1. ordered In0.8Ga0.2P0.8As0.2 in #44, (010) surface, 6.2 Å film: PBEsol calculated band gap 0.24 eV
2. Sr2SiO4 in Fddd: HISS calculated band gap 6.55 eV
3. Nb5Al3 in I4/mcm, (101) surface, 9.1 Å film: HSE06 calculated band gap 0.00 eV
4. SbIn3S6 in #11: evGW@r2SCAN (remark: doubtful: the step to a band edge, which was taken from another method's bands, may not hold here) calculated band gap 2.58 eV
5. Hf4GaSnN2 in P-6m2: r2SCAN-L calculated band gap 0.00 eV
6. Co8MnAl3Ga4 in Pm-3m: HSE06 calculated band gap 0.00 eV
7. FeAu4, film with its surfaces parallel to the (101) planes, about 8 Å thick ({551} on the underlying cubic axes): HSE06 calculated band gap 0.00 eV
8. La4Y4Sc in #139, (101) surface, 9.1 Å film: HSE06 calculated band gap 0.00 eV
9. Ag5Cu in #164, (11-20) surface, 8.5 Å film: r2SCAN calculated band gap 0.00 eV
10. BaAlSnH in #156, (11-20) surface, 6.9 Å film: HISS calculated band gap 0.46 eV
11. CuSn2 in #225, (111) surface, 14.8 Å film: PBEsol calculated band gap 0.00 eV
12. CaSiO3 in #63: B3LYP calculated band gap 5.77 eV
13. CaAuBi2 in #129: HSE06 calculated band gap 0.00 eV
14. Pd2GeO6 in #12, two-dimensional crystal, 3 layers: HSE06+D3(BJ) calculated band gap 2.98 eV
15. Y5AgSe3S in Cm: PBEsol calculated band gap 0.00 eV
16. GdNbO4 in #15, (110) surface, 4.8 Å film: HSE06 (remark: doubtful: the k-points may have missed a band edge, or a crossing of bands) calculated band gap 5.44 eV; vs experimental value: bulk GdNbO4 (monoclinic fergusonite, C2/c): band gap = 4.93 eV (powder, UV-vis diffuse reflectance)